DFT results

| Compound | Space group | System | Theory | Calculated energy gap [eV] | expt. |
|---|---|---|---|---|---|
| CdSe | - | (10-10) film, about 11 Å thick, with Te for the outermost Se | HSE03 | 1.44 | - |
| GaVS4 | Cmcm | (110) surface, 16.9 Å film | HSE06 | 1.50 | - |
| Mn1 O3 V1 | R32, rhombohedral | - | LDA | 0.00 | - |
| As2 O6 Pb1 (11$\bar{2}$0) | P$\bar{3}$1m, trigonal | 7.5-Å-thick slab | HSE06 | 4.37 | - |
| Bi2 Nb1 O8 V1 | I$\bar{4}$m2, tetragonal | - | LAK | 3.18 | - |
| Nb1 S2 (100) | P4$_{2}$/mnm, tetragonal | 9.0-Å-thick slab | LDA | 0.00 | bulk Nb1 S2 (phase not stated): band gap = 0 eV (a metal, no gap) |
| Bi3 Pt4 Sb5 | R3, rhombohedral | - | r2SCAN | 0.00 | - |
| half-Heusler ScPdSb | F-43m | (110) surface, 6.7 Å film | PBEsol | 0.00 | bulk ScPdSb (F-43m): band gap = 0.23 eV |
| Na2BrCl | P4/mmm | - | HSE06 | 5.90 | - |
| chalcopyrite MgGeP$_{2}$ | - | - | GLLB-SC | 2.52 | MgGeP2 (sphalerite, F-43m): band gap = 2.0 eV |
| Hf1 O4 Ti1 | Pmc2$_{1}$, orthorhombic | - | B3LYP | 4.59 | Hf1 O4 Ti1 (orthorhombic, Pbcn): optical gap = 3.42 eV (film, as deposited, indirect allowed transition, XPS Hf:Ti 0.48:0.52, optical absorption) |
| Bi3 Sb1 Te6 | Cm, monoclinic | 2D sheet, 2 monolayers | HSEsol | 0.75 | - |
| Ni1 Y1 | - | (001) slab, t ≈ 11 Å, outermost Ni atoms replaced with Cr | PBEsol | 0.00 | - |
| InBNP | R3m | (11-20) surface, 10.2 Å film | HSE06 | 0.96 | - |
| In2SbAs | Cm | (010) surface, 20.1 Å film | LDA | 0.27 | InAs0.50Sb0.50 (alloy, zinc blende, F-43m): band gap = 0.11 eV (film, 5 K, magneto-infrared transmission) |
| Se1 Te1 W1 | P6$_{3}$mc, hexagonal | 2D sheet, 3 monolayers | LDA | 0.17 | - |